{"compound": "Sc2Te1.875Se1.125", "space_group": "Fddd", "system": "random alloy", "method": "r2SCAN+rVV10", "cell volume per atom [Å^3/atom]": 27.5}
{"compound": "Sn0.762Mo0.238S2", "space_group": "P-3m1", "system": "random alloy", "method": "r2SCAN+rVV10", "cell volume per atom [Å^3/atom]": 22.4}
{"compound": "Mn2CoAl2B2", "space_group": "Cmmm", "method": "DFT-r2SCAN", "cell volume per atom [Å^3/atom]": 10.1}
{"compound": "Ge3O4", "space_group": "P42/mbc", "method": "DFT-r2SCAN", "cell volume per atom [Å^3/atom]": 13.0}
{"compound": "Ag0.492Pt0.508", "space_group": "Fm-3m", "system": "random alloy", "method": "DFT-r2SCAN", "cell volume per atom [Å^3/atom]": 16.1}
{"compound": "RhIn0.25Mn0.75", "space_group": "Pm-3m", "system": "random alloy", "method": "DFT-r2SCAN", "cell volume per atom [Å^3/atom]": 14.6}
{"compound": "Zr2Co0.75Ir0.25", "space_group": "I4/mcm", "system": "random alloy", "method": "DFT-r2SCAN", "cell volume per atom [Å^3/atom]": 19.1}
{"compound": "CuMoO4-III", "method": "DFT-r2SCAN", "cell volume per atom [Å^3/atom]": 11.1, "measured": "volume 11.13 Å³/atom (diffraction)"}
{"compound": "Nb2Se9", "space_group": "P-1", "method": "r2SCAN+rVV10", "cell volume per atom [Å^3/atom]": 26.0}
{"compound": "Au0.746Ag0.254", "space_group": "Fm-3m", "system": "random alloy", "method": "DFT-r2SCAN", "cell volume per atom [Å^3/atom]": 17.5}
{"compound": "CaCr0.5Al1.5O4", "space_group": "Pnma", "system": "random alloy", "method": "r2SCAN+U", "cell volume per atom [Å^3/atom]": 9.6}
{"compound": "Cd2ZnTe2Se", "space_group": "Cmc21", "method": "r2SCAN+rVV10", "cell volume per atom [Å^3/atom]": 30.1}
{"compound": "V0.5Ge0.5O2", "space_group": "P42/mnm", "system": "random alloy", "method": "r2SCAN+U", "cell volume per atom [Å^3/atom]": 9.6}
{"compound": "Ca4PNSe", "space_group": "Cmcm", "method": "DFT-r2SCAN", "cell volume per atom [Å^3/atom]": 22.8}
{"compound": "Cu2Cd0.5Zn0.5GeS4", "space_group": "Pmn21", "system": "random alloy", "method": "DFT-r2SCAN", "cell volume per atom [Å^3/atom]": 19.2}
{"compound": "CaAu0.25Cu0.75In2", "space_group": "Cmcm", "system": "random alloy", "method": "DFT-r2SCAN", "cell volume per atom [Å^3/atom]": 22.5}